Formula	Symmetry	Case	experimental value	Theory	Result
huanzalaite (MgWO4)	-	-	a = 4.689, b = 5.675, c = 4.928 Å (wolframite, powder x-ray diffraction, on the paper's own axes), density 6.89 g/cm³	r2SCAN	lattice constant a 4.685 Å; lattice constant b 5.687 Å; lattice constant c 4.923 Å; density 6.892 g/cm³; mean distance to the nearest neighbour 1.871 Å; β of the conventional cell 90.51 °
Ge3P4	Fd-3m	-	-	r2SCAN	lattice constant a 10.26 Å; density 4.208 g/cm³; mean distance to the nearest neighbour 2.406 Å; mean distance from Ge to its 4 nearest neighbours 2.444 Å
InAl5As3Sb3	P3m1	-	-	r2SCAN	lattice constant a 4.243 Å; lattice constant c 20.80 Å; density 4.298 g/cm³; mean distance to the nearest neighbour 2.552 Å
CoNiCuSn2	#156	-	-	r2SCAN	lattice constant a 4.175 Å; lattice constant c 5.148 Å; density 8.943 g/cm³; mean distance to the nearest neighbour 2.510 Å; shortest distance from Cu to its first shell of neighbours 2.565 Å; longest distance from Cu to its first shell of neighbours 2.897 Å
Ga3AlNAs3	#6	-	-	r2SCAN	lattice constant a 6.209 Å; lattice constant b 3.749 Å; lattice constant c 6.592 Å; density 5.140 g/cm³; mean distance to the nearest neighbour 2.205 Å; β of the conventional cell 90.56 °
Al4CN2O	I-42m	-	-	r2SCAN	lattice constant a 4.391 Å; lattice constant c 8.960 Å; density 3.152 g/cm³; mean distance to the nearest neighbour 1.907 Å
BaPt2As	I-42d	-1% uniaxial strain along [110]	-	r2SCAN	lattice constant a 5.223 Å; lattice constant c 16.18 Å; density 9.065 g/cm³; mean distance to the nearest neighbour 2.675 Å; shortest distance from Ba to its first shell of neighbours 3.472 Å; longest distance from Ba to its first shell of neighbours 3.725 Å
In6Sb3Te2Se	C2/m	-	-	r2SCAN	lattice constant a 13.51 Å; lattice constant b 6.116 Å; lattice constant c 8.601 Å; density 6.818 g/cm³; mean distance to the nearest neighbour 2.977 Å; β of the conventional cell 107.9 °
TiSi3C4	#38	(001) in-plane biaxial strain of +1%	-	r2SCAN	lattice constant a 3.164 Å; lattice constant b 6.378 Å; lattice constant c 8.843 Å; density 3.353 g/cm³; mean distance to the nearest neighbour 1.910 Å; shortest distance from C to its first shell of neighbours 1.884 Å
Sr2TiPtO6	#87	-	-	HSE06	lattice constant a 5.512 Å; lattice constant c 7.871 Å; density 7.142 g/cm³; mean distance to the nearest neighbour 2.077 Å; mean distance from Sr to its 12 nearest neighbours 2.769 Å
PbLa2SnO6	#146	-	-	r2SCAN	lattice constant a 6.020 Å; lattice constant c 15.51 Å; density 7.159 g/cm³; mean distance to the nearest neighbour 2.181 Å
AlB4N5	Imm2	-1% biaxial strain in the (001) plane	-	r2SCAN	lattice constant a 2.631 Å; lattice constant b 13.27 Å; lattice constant c 3.794 Å; density 3.518 g/cm³; mean distance to the nearest neighbour 1.586 Å; shortest distance from B to its first shell of neighbours 1.542 Å
CuCd2	#225	-	-	r2SCAN	lattice constant a 6.213 Å; density 7.988 g/cm³; mean distance to the nearest neighbour 2.690 Å; mean distance from Cu to its 8 nearest neighbours 2.690 Å
CaMg2CdO4	#65	-	-	r2SCAN	lattice constant a 6.385 Å; lattice constant b 9.075 Å; lattice constant c 3.221 Å; density 4.718 g/cm³; mean distance to the nearest neighbour 2.263 Å; shortest distance from Mg to its first shell of neighbours 2.268 Å
BeZn2CdSeTe3	#6	8 GPa	-	r2SCAN	lattice constant a 7.095 Å; lattice constant b 4.043 Å; lattice constant c 7.128 Å; density 6.167 g/cm³; mean distance to the nearest neighbour 2.397 Å; shortest distance from Be to its first shell of neighbours 2.335 Å
chalcopyrite AgAlSe2	-	-	a = 5.968, c = 10.77 Å (chalcopyrite, 298 K), density 5.07 g/cm³ (chalcopyrite, X-ray)	r2SCAN	lattice constant a 6.003 Å; lattice constant c 10.93 Å; density 4.938 g/cm³; mean distance to the nearest neighbour 2.464 Å; shortest distance from Se to its first shell of neighbours 2.397 Å; longest distance from Se to its first shell of neighbours 2.664 Å
HfSc3Ta4Ga4	I4mm	-	-	r2SCAN	lattice constant a 5.555 Å; lattice constant c 14.91 Å; density 9.498 g/cm³; mean distance to the nearest neighbour 2.804 Å; shortest distance from Sc to its first shell of neighbours 2.830 Å; longest distance from Sc to its first shell of neighbours 2.897 Å
rhombohedral KNbO3	R3m	-	KNbO3 (orthorhombic, Amm2): density 4.617 g/cm³	r2SCAN	lattice constant a 5.680 Å; lattice constant c 6.985 Å; density 4.595 g/cm³; mean distance to the nearest neighbour 2.066 Å; mean distance from K to its 12 nearest neighbours 2.846 Å
BaMgPH	#186	(0001) in-plane biaxial strain of -3%	-	r2SCAN	lattice constant a 4.276 Å; lattice constant c 11.23 Å; density 3.614 g/cm³; mean distance to the nearest neighbour 2.246 Å; shortest distance from H to its first shell of neighbours 1.894 Å; longest distance from H to its first shell of neighbours 1.894 Å
V5Mo	#164	(0001) in-plane biaxial strain of +2.4%	-	r2SCAN	lattice constant a 4.354 Å; lattice constant c 5.014 Å; density 7.072 g/cm³; mean distance to the nearest neighbour 2.467 Å; shortest distance from V to its first shell of neighbours 2.446 Å; longest distance from V to its first shell of neighbours 3.053 Å
ordered Cd0.25Zn0.75Te	#115	(001) in-plane biaxial strain of -1.6%	-	r2SCAN	lattice constant a 4.320 Å; lattice constant c 12.74 Å; density 5.721 g/cm³; mean distance to the nearest neighbour 2.664 Å; shortest distance from Cd to its first shell of neighbours 2.805 Å; longest distance from Cd to its first shell of neighbours 2.805 Å
FeN4	#2	-	-	r2SCAN	lattice constant a 2.960 Å; lattice constant b 3.747 Å; lattice constant c 3.768 Å; density 4.985 g/cm³; mean distance to the nearest neighbour 1.448 Å; mean distance from Fe to its 6 nearest neighbours 1.972 Å
BiNbO4	C2/c	-	BiNbO4 (phase not stated): density 7.297 g/cm³ (from XRD lattice parameters)	HSE06	lattice constant a 7.140 Å; lattice constant b 11.24 Å; lattice constant c 5.080 Å; density 7.745 g/cm³; mean distance to the nearest neighbour 1.966 Å; β of the conventional cell 129.7 °
SrBi2O6	#162	12 GPa	SrBi2O6 (P-31m) at ambient pressure: a = 5.541, c = 5.34 Å (diffraction)	r2SCAN	lattice constant a 5.491 Å; lattice constant c 4.876 Å; density 7.845 g/cm³; mean distance to the nearest neighbour 2.116 Å; shortest distance from O to its first shell of neighbours 2.078 Å; longest distance from O to its first shell of neighbours 2.078 Å